* NbHS2 (P63/mmc), temperature: 300, bands: hse06, carriers: holes, doping: 19: strained cells' levels (r²SCAN, without spin-orbit coupling) holes' deformation potential 1.4 eV
* double perovskite Ba2ScTaO6 (Fm-3m): r²SCAN+rVV10 formation energy -3.58 eV/atom
* alpha-ZnP2: r2SCAN meta-GGA static dielectric constant 9.9 [expt.: ZnP2 (P21/c): static permittivity 9.1 (along a)]
* LiPt2CuH (P4/mmm): r2SCAN meta-GGA calculated band gap 0.00 eV
* orthorhombic TlBeF3 (Cmc21): r2SCAN meta-GGA density 5.78 g/cm³, energy above competing phases -10 meV/atom, cohesive energy 4.62 eV/atom
* hexagonal NaLi2As (P63/mmc): r2SCAN meta-GGA calculated band gap 1.45 eV
* orthorhombic Cs2PdSe2 (Cmc21): r²SCAN+rVV10 magnetic moment 0.00 μB/atom
* cubic Ti2TcPt (Fm-3m): r2SCAN meta-GGA magnetic moment 0.00 μB/atom
* tetragonal Ba2ZrO3F2 (I-4m2): r²SCAN+rVV10 formation energy -3.56 eV/atom
* NiPt3Be2 (Cmcm): r2SCAN meta-GGA largest atomic moment 0.69 μB, magnetisation 0.00 T, size of the spin polarisation at Fermi level 0.0 %, lead of parallel spins over the best other order -11.8 meV per magnetic atom
* tetragonal Lu2Mg2Ru (I4/mmm): anisotropic Eliashberg theory in PBEsol superconducting temperature by anisotropic Eliashberg theory 0.0 K
* trigonal Sc2PCl2 (P-3m1): GGA-PBEsol resistivity at 300 K 25.4 μΩ cm